formula; space group; case; functional; theoretical smallest direct gap [eV]; lab value
SrHgGeSe4; Ama2; at 1 GPa; HSE; 2.028; SrHgGeSe4 (Ama2) at ambient pressure: optical gap = 2.42 eV (at an unstated temperature)